Calculated properties

## LiNbO3-type MnSnO₃
MACE-MPA-0 (machine-learned potential) results
remark: not the ground state
shear modulus (Hill average): 66.79 GPa
Young's modulus (Hill average): 177.2 GPa
elastic constant C11: 283.9 GPa
elastic constant C12: 145.2 GPa
elastic constant C13: 119.2 GPa
elastic constant C33: 216.0 GPa

## Al₂PAs (space group P4̄m2, #115)
DFT (LDA) results
shear modulus (Hill average): 43.79 GPa
Young's modulus (Hill average): 111.1 GPa
elastic constant C11: 147.3 GPa
elastic constant C12: 32.67 GPa
elastic constant C13: 60.05 GPa

## Ti3CN2 (space group C2/m), C2/m order
PET-OMAD-S (machine-learned potential) results
shear modulus (Hill average): 183.5 GPa
Young's modulus (Hill average): 449.6 GPa
highest zone-centre vibration of the computed cell: 709.6 cm⁻¹
energy relative to the C2/c order: -0.440 meV/atom
Poisson's ratio (Hill average): 0.225
longitudinal speed of sound in a polycrystal: 9.811 km/s

## Ba₂SrSO₆ (space group Fm3̄m, #225)
PET-MAD-S 1.6 (machine-learned potential) results
shear modulus (Hill average): 69.96 GPa
Young's modulus (Hill average): 176.8 GPa
Poisson's ratio (Hill average): 0.264
longitudinal speed of sound in a polycrystal: 6.037 km/s
transverse speed of sound in a polycrystal: 3.421 km/s
elastic Debye temperature: 474.2 K

## Nb3Ru2Al7 (space group Fmmm)
PET-OMat-S (machine-learned potential) results
shear modulus (Hill average): 38.36 GPa
Young's modulus (Hill average): 106.3 GPa
Poisson's ratio (Hill average): 0.385
longitudinal speed of sound in a polycrystal: 5.914 km/s
transverse speed of sound in a polycrystal: 2.558 km/s
elastic Debye temperature: 342.8 K

## InGaAlN₃ (space group P3m1, #156)
PET-OMAD-S+D3(BJ) (machine-learned potential) results
shear modulus (Hill average): 80.07 GPa
Young's modulus (Hill average): 207.7 GPa
elastic constant C11: 279.9 GPa
elastic constant C12: 122.4 GPa
elastic constant C13: 94.80 GPa
elastic constant C33: 353.3 GPa

## rutile SnO₂
rigid-ion Morse (force field) results
shear modulus (Hill average): 116.7 GPa
Young's modulus (Hill average): 296.1 GPa
elastic constant C11: 302.2 GPa
elastic constant C12: 188.1 GPa
elastic constant C13: 131.4 GPa
elastic constant C33: 421.6 GPa
experimental value: shear modulus 98 GPa (polycrystal, 293 K), Young's modulus 263 GPa (298 K), C11 262 GPa (single crystal, ultrasonic pulse superposition), C12 177 GPa (single crystal, ultrasonic pulse superposition), C13 155.5 GPa (cassiterite (rutile structure), 298 K), C33 449.6 GPa (single crystal)

## Ti₂MoAl₅ (space group Pmm2, #25)
PET-OMAD-S (machine-learned potential) results
shear modulus (Hill average): 72.18 GPa
Young's modulus (Hill average): 180.0 GPa